PET-OMat-S (machine-learned potential) gives AlGa3N2As2 [Pm, No. 6] (+2% biaxial strain in the (001) plane) a volume of 17 Å³ per atom. GGA-PBEsol gives Mg2ZnAs2 [Ibam] (-1.5% uniaxial strain along [001]) a volume of 19 Å³ per atom. EAM (force field) gives Mo3W2Ta3 [Immm, No. 71] (+2.4% uniaxial strain along [010]) a volume of 17 Å³ per atom. r²SCAN gives Hg3SeTe2 [Cm, No. 8] (Cm order) a volume of 34 Å³ per atom. HSE gives Ga4PAsSb2 [Amm2, No. 38] (at 0.5 GPa) a volume of 25 Å³ per atom. MACE-MPA-0 (machine-learned potential) gives Au5W [P-62m, No. 189] a volume of 17 Å³ per atom. MACE-MPA-0 (machine-learned potential) predicts that Y5S7 [C2/m, No. 12] has a volume of 23 Å³ per atom. GGA-PBEsol gives antifluorite Mg2C a volume of 13 Å³ per atom. GGA-PBEsol gives InCu6V [P4/mmm, No. 123] (remark: not the ground state) a volume of 13 Å³ per atom. rev-vdW-DF2 predicts that CrMn2Se6 [C2/m, No. 12] has a volume of 20 Å³ per atom. MACE-MPA-0 (machine-learned potential) predicts that tetragonal TiPbO3 [P4mm, No. 99] has a volume of 14 Å³ per atom. As measured, it has a volume of 12.67 Å³/atom (158 K, diffraction). HSE gives NaB6C [Amm2, No. 38] (+2% biaxial strain in the (001) plane) a volume of 8 Å³ per atom.